kesterite Ag2ZnSnTe4, temperature: 300; derived from AMSET without the carriers' screening of phonons (r2SCAN's bands fitted to HSE06's, with spin-orbit coupling), and from the phonons' Boltzmann equation (r2SCAN); maximum p-type thermoelectric figure of merit at 600 K (κL scaled from 300 K): 0.94
CaCdHf2O6 in R3, temperature: 300; DFT (r2SCAN); lattice thermal conductivity along the most conductive direction at 300 K (BTE, r2SCAN): 7.75 W m⁻¹ K⁻¹; mean κ_lat at 300 K with no phonon–isotope scattering (r2SCAN phonon BTE): 7.08 W m⁻¹ K⁻¹; four-phonon contribution to the total scattering rate of heat-carrying phonons at 300 K (BTE, r2SCAN): 6.4 %; MFP below which phonons contribute 50% of κ_lat at 300 K (r²SCAN, BTE): 84.9 nm; BTE-calculated LTC along the a axis at 300 K using r2SCAN: 7.75 W m⁻¹ K⁻¹; r2SCAN lattice thermal conductivity κL in the b direction at 300 K from the phonon Boltzmann equation: 7.75 W m⁻¹ K⁻¹
MnFeAl2 in Pmmm; DFT (r2SCAN); total magnetic moment per atom: 0.00 μB per atom; vs experimental value: MnFeAl2 (alloy, Pm-3m): saturation moment per atom = 0.4725 μB (5 K, vibrating sample magnetometry)
Ag2Cd2GaAsSe6(100) in Cm; DFT (r2SCAN); surface energy γ: 0.26 J m⁻²